With rVV10, we obtain for neutral H in an interstitial position (H<sub>i</sub>) in SnTiZrS<sub>6</sub> [P3m1, #156] (36-atom supercell) (remark: doubtful: the moment doesn't fit the electron count, so bands are partly filled on this k-mesh) a net spin moment of the cell of 0.556 μB and a largest spin moment on one atom of 0.090 μB. In experiments on CoPt (P4/mmm), the ordered moment is 1.7 μB (for Co, on a powder). With r²SCAN, we obtain for L10 CoPt [P4/mmm] a density of states within about 0.4 eV of the Fermi level of 0.836 states/eV per atom, a spin polarisation near the Fermi level of -63.52 % and a largest spin moment on one atom of 2.177 μB. With r²SCAN, we obtain for a (11-20)-oriented hexagonal Gd<sub>2</sub>O<sub>2</sub>S surface (film thickness 3.8 Å) an electron affinity of 2.14 eV. With HSE06+D3, we obtain for a sheet of Ge<sub>2</sub>PtSe<sub>2</sub>Te<sub>2</sub> [C2/m, #12] (N = 3 layers) a calculated smallest direct gap of 0.944 eV. With r2SCAN+SOC, we obtain for a neutral Zr vacancy (site 1 of 2) in HfZr2TaN4 [P3m1] (32-atom cell, from the pure elements) (remark: doubtful: it includes the strain energy of another functional's geometry) a formation energy of 2.63 eV. With GGA-PBEsol, we obtain for a Ge-for-Si substitution (Ge<sub>Si</sub>) in Ni<sub>7</sub>Si [Fm-3m, #225] (substitution level 1/4) (remark: doubtful: the average over energy may be far from the value at the Fermi level itself, and can even change the other way) a spin polarisation near the Fermi level of -33.55 %. Calculations on a (100)-oriented CaK<sub>2</sub>Br<sub>4</sub> surface [C2/m, #12] (film thickness 18.3 Å) with PET-OMat-S (machine-learned potential) yield a surface energy of 0.13 J/m². Calculations on a sheet of SnLiBr<sub>3</sub> [Cmc2<sub>1</sub>, #36] (layer count 1) with HSE12 yield a calculated band gap of 3.85 eV. With HSE, we obtain for a (001) film of MnZrGe (ca. 14 Å thick, in the ordered crystal's own setting, outermost Zr sites occupied by Hf) (remark: doubtful) a work function of 3.42 eV. Calculations on a Lu-for-Bi substitution (Lu<sub>Bi</sub>) in R-phase FeBiO<sub>3</sub> (substitution level 1/8) with PBEsol+U yield a net spin moment of the cell of 0.001 μB and a largest spin moment on one atom of 4.150 μB. With HSE12, we obtain for a (100) film of Tc<sub>2</sub>P<sub>3</sub> (roughly 10 angstroms thick) a work function of 5.16 eV. With r²SCAN, we obtain for neutral H in an interstitial position (H<sub>i</sub>) in WBi<sub>2</sub>O<sub>6</sub> [P4<sub>2</sub>/mnm, #136] (36-atom supercell) (remark: doubtful) a largest spin moment on one atom of 0.744 μB. With r²SCAN, we obtain for Os substituting for Ru in Zr2RuZn [P4/mmm] (1 in 8) a substitution energy of 0.07 eV. With GGA-PBEsol, we obtain for a (010)-oriented Ni<sub>5</sub>MgP<sub>2</sub> surface [Immm, #71] (film thickness 12.7 Å) a work function of 4.20 eV. Calculations on a neutral Ba vacancy in NaBa4CuC2O10 [I-42m] (36-atom cell) with DD-PBE0 yield a calculated widest gap near the Fermi level of 3.472 eV, a calculated gap between filled and empty levels of 3.472 eV, a net spin moment of the cell of 2 μB and a largest spin moment on one atom of 0.527 μB. Calculations on the (10-11) surface of Y2Se3 [R-3c] (11.7 Å film) with MACE-MPA-0 (machine-learned potential) yield a surface energy of 0.73 J/m². With rev-vdW-DF2, we obtain for a sheet of Ag2TeCl6 [R-3] (1 layer) a cleavage energy of 0.21 J/m². Calculations on a neutral Zr-on-Ga antisite defect (Zr<sub>Ga</sub>) in AlGaZr [Pnma, #62] (24-atom supercell, elemental reference states) with HSE (remark: doubtful: it includes the strain energy of another functional's geometry) yield a formation energy of 3.34 eV. Calculations on a (100) film of NiIrSrSb<sub>2</sub> (ca. 11 Å thick, in the ordered crystal's own setting, outermost Ir sites occupied by Ru) with HSE yield a calculated band gap of 0.00 eV. Calculations on O substituting for F (next to 1 Ga) in MgAg2GaF7 [Imma] (1 in 28) with HSE yield a substitution energy of 3.12 eV. Calculations on a (110)-oriented Pb<sub>7</sub>S<sub>3</sub>Se<sub>4</sub> surface [C2/m, #12] (film thickness 8.3 Å) with GGA-PBEsol yield an ionization potential of 4.77 eV. Calculations on Pt<sub>3</sub>PdLa<sub>4</sub>P<sub>2</sub>As<sub>2</sub>O<sub>4</sub> [Fmm2, #42] with MACE-MPA-0 (machine-learned potential) yield a bulk modulus of 89 GPa. Calculations on Cr2SbTe6 [P-31m] with r²SCAN (remark: not the ground state) yield a density of states within about 0.2 eV of the Fermi level of 0.524 states/eV per atom, a spin polarisation near the Fermi level of -2.46 %, a shear modulus (Hill average) of 12.05 GPa, a Young's modulus (Hill average) of 32.33 GPa, an elastic constant C11 of 74.39 GPa and an elastic constant C12 of 27.05 GPa. Calculations on a neutral La monovacancy (V<sub>La</sub>) in Al<sub>2</sub>LaBaGe<sub>2</sub> [P-3m1, #164] (54-atom supercell, elemental reference states) with LAK (remark: doubtful: it includes the strain energy of another functional's geometry) yield a formation energy of 3.58 eV. Calculations on an As-for-O substitution (As<sub>O</sub>) (next to 2 Ge and 1 Si) in GeSiO<sub>4</sub> [Cmmm, #65] (substitution level 1/32) with r2SCAN+rVV10 yield a net spin moment of the cell of 1 μB and a largest spin moment on one atom of 0.379 μB. Calculations on AsS [P2<sub>1</sub>2<sub>1</sub>2<sub>1</sub>, #19] with r2SCAN+D3(BJ) yield a lattice constant a of 5.507 Å, a lattice constant b of 8.376 Å and a lattice constant c of 9.616 Å. Calculations on a neutral Pd monovacancy (V<sub>Pd</sub>) (site 1 of 4) in Tl<sub>9</sub>Pd<sub>13</sub> [P-3m1, #164] (supercell of 44 atoms, under thallium-rich conditions) with r2SCAN+SOC (remark: doubtful: it includes the strain energy of another functional's geometry) yield a formation energy of 0.60 eV. Calculations on Nb<sub>2</sub>SSe<sub>3</sub> [P-6m2, #187] with GFN1-xTB (tight binding) yield a density of states within about 0.4 eV of the Fermi level of 1.129 states/eV per atom. Calculations on a (110)-oriented NiMgN surface [P4/mmm, #123] (film thickness 11.0 Å) with PET-OMat-S (machine-learned potential) yield a surface energy of 0.76 J/m². Calculations on a neutral W monovacancy (V<sub>W</sub>) (site 1 of 2) in Cr<sub>2</sub>W<sub>3</sub>N<sub>5</sub> [P-6m2, #187] (40-atom supercell) with GGA-PBEsol yield a density of states within about 0.4 eV of the Fermi level of 0.603 states/eV per atom. With DFT-LDA, we obtain for AgNCO [Cmcm, #63] (remark: doubtful: it includes the strain energy of another functional's geometry) a formation energy of 0.26 eV per atom. Calculations on a neutral In-on-Te antisite defect (In<sub>Te</sub>) in InTe [Fm-3m, #225] (32-atom supercell) with r²SCAN yield a mean outward shift of the defect site's first shell of neighbours of -0.070 Å and a largest shift of a host atom of 0.070 Å.